Computed values

GFN1-xTB (tight binding) predicts that hexagonal ordered W0.5Mo0.5SSe (No. 187) (under biaxial strain of -1.5% in the (0001) plane) (remark: doubtful: it relaxed to a cell whose proportions differ from the given one's by over 8%; without LO-TO splitting) has a highest optical phonon frequency at Γ of 405 cm⁻¹.
PET-OMAD-S (machine-learned potential) gives trigonal ordered Cd0.5Hg0.5Te (No. 156) (ε_[11-20] = +0.5%, uniaxial) (remark: without LO-TO splitting) a highest optical phonon frequency at Γ of 142 cm⁻¹.
DFT-r2SCAN predicts that tetragonal ordered Ca0.5Sr0.5O2 (No. 97) (+3% strain along the [001] axis, no transverse cell relaxation) (remark: without LO-TO splitting) has a highest optical phonon frequency at Γ of 862 cm⁻¹.
GFN1-xTB (tight binding) gives tetragonal ordered Ge0.75Si0.25 (No. 115) (sheared by +3% between the [100] and [001] axes) (remark: without LO-TO splitting) a highest optical phonon frequency at Γ of 326 cm⁻¹.
DFT (LDA) gives hexagonal ordered GaTe0.5Se0.5 (No. 186) (remark: without LO-TO splitting) a highest optical phonon frequency at Γ of 296 cm⁻¹.
DFT-PBEsol gives rhombohedral ZrSiC2 (No. 160) (remark: without LO-TO splitting) a highest optical phonon frequency at Γ of 763 cm⁻¹.
r2SCAN+rVV10 gives trigonal PbBrI (No. 156) (remark: without LO-TO splitting) a highest optical phonon frequency at Γ of 122 cm⁻¹.
DFT-PBE predicts that tetragonal lutetium tantalate (No. 115) (remark: without LO-TO splitting) has a highest optical phonon frequency at Γ of 638 cm⁻¹.
DFT-PBEsol predicts that orthorhombic B7N2P3As2 (No. 44) (remark: without LO-TO splitting) has a highest optical phonon frequency at Γ of 881 cm⁻¹.
SevenNet-0 (machine-learned potential) predicts that MoRhAl (Pmmm) (remark: without LO-TO splitting) has a highest optical phonon frequency at Γ of 407 cm⁻¹.
optB86b-vdW predicts that half-Heusler HfNiSi (+2.25% strain along the [001] axis, no transverse cell relaxation) (remark: without LO-TO splitting) has a highest optical phonon frequency at Γ of 300 cm⁻¹.
DFT-PBEsol predicts that wurtzite aluminum antimonide (No. 186) (remark: without LO-TO splitting) has a highest optical phonon frequency at Γ of 319 cm⁻¹. In experiments on AlSb (F-43m), the highest zone-centre phonon is 319 cm⁻¹ (infrared reststrahlen reflectivity).
MACE-MPA-0 (machine-learned potential) gives orthorhombic Li3RuC4 (No. 71) (remark: doubtful: it relaxed to a cell whose proportions differ from the given one's by over 8%; without LO-TO splitting) a highest optical phonon frequency at Γ of 1601 cm⁻¹.
PET-OMAD-S (machine-learned potential) gives cubic LiRhCuBi (No. 216) (remark: without LO-TO splitting) a highest optical phonon frequency at Γ of 335 cm⁻¹.
PET-OMAD-S (machine-learned potential) predicts that tetragonal tantalum disilicide (No. 139) (remark: without LO-TO splitting) has a highest optical phonon frequency at Γ of 337 cm⁻¹.
PET-OMat-S (machine-learned potential) gives tetragonal Ba2InAsO6 (No. 123) (remark: without LO-TO splitting) a highest optical phonon frequency at Γ of 691 cm⁻¹.
PET-MAD-S 1.6 (machine-learned potential) predicts that Ga2AlAsSb2 (Imm2) (remark: without LO-TO splitting) has a highest optical phonon frequency at Γ of 344 cm⁻¹.
DFT-PBEsol gives trigonal ordered Sn0.25Ge0.375Si0.375 (No. 156) (remark: without LO-TO splitting) a highest optical phonon frequency at Γ of 441 cm⁻¹.
GFN1-xTB (tight binding) gives Al2PAs (P-4m2) (remark: without LO-TO splitting) a highest optical phonon frequency at Γ of 389 cm⁻¹.
PBE+D3(BJ) predicts that InGaS2 (P-3m1) (+1.5% biaxial strain in the (0001) plane) (remark: without LO-TO splitting) has a highest optical phonon frequency at Γ of 314 cm⁻¹.
vdW-DF-C09 gives wurtzite Si0.5Ge0.5 (ε_[11-20] = -4.5%, uniaxial) (remark: without LO-TO splitting) a highest optical phonon frequency at Γ of 417 cm⁻¹. Experimentally, Si0.5Ge0.5 (diamond-type random alloy, Fd-3m) has a highest zone-centre phonon of 490 cm⁻¹ (film, 300 K, Raman scattering).
PET-OMat-S (machine-learned potential) gives rhombohedral ZnSnS2 (No. 166) (remark: without LO-TO splitting) a highest optical phonon frequency at Γ of 242 cm⁻¹.
DFT-r2SCAN predicts that trigonal InGa2As3 (No. 156) (remark: without LO-TO splitting) has a highest optical phonon frequency at Γ of 259 cm⁻¹.
PET-OMat-S (machine-learned potential) gives orthorhombic NbTiO4 (No. 65) (remark: without LO-TO splitting) a highest optical phonon frequency at Γ of 634 cm⁻¹.
DFT (LDA) predicts that rock-salt magnesia (under biaxial strain of +1.5% in the (111) plane) (remark: without LO-TO splitting) has a highest optical phonon frequency at Γ of 386 cm⁻¹. As measured, unstrained MgO (rocksalt, Fm-3m) has a highest zone-centre phonon of 396 cm⁻¹ (single crystal, 300 K, infrared spectroscopic ellipsometry).
DFT (LDA) predicts that NaCl-type magnesium selenide (remark: without LO-TO splitting) has a highest optical phonon frequency at Γ of 198 cm⁻¹.
DFT-PBEsol gives rock-salt SnTe (Fm-3m) (-1% biaxial strain in the (110) plane) (remark: without LO-TO splitting) a highest optical phonon frequency at Γ of 47 cm⁻¹. When unstrained SnTe (rock salt, Fm-3m) is measured, the zone-centre TO phonon is 3.2 meV (4 K).
PET-OMat-S (machine-learned potential) predicts that tetragonal ordered Ba0.5Sr0.5HfO3 (No. 123) (at a pressure of 3 GPa) (remark: without LO-TO splitting) has a highest optical phonon frequency at Γ of 776 cm⁻¹.
PBEsol+D3(BJ) predicts that tetragonal ordered AgAl0.5Ga0.5Se2 (No. 82) (remark: without LO-TO splitting) has a highest optical phonon frequency at Γ of 357 cm⁻¹.
SevenNet-l3i5 (machine-learned potential) gives trigonal HfSi5C5Sn (No. 156) (remark: without LO-TO splitting) a highest optical phonon frequency at Γ of 877 cm⁻¹.
DFT-PBEsol gives cubic FeZn (No. 221) (remark: without LO-TO splitting) a highest optical phonon frequency at Γ of 276 cm⁻¹.
DFT-PBEsol gives cubic strontium hydride fluoride (No. 216) (under biaxial strain of -1.5% in the (001) plane) (remark: without LO-TO splitting) a highest optical phonon frequency at Γ of 857 cm⁻¹.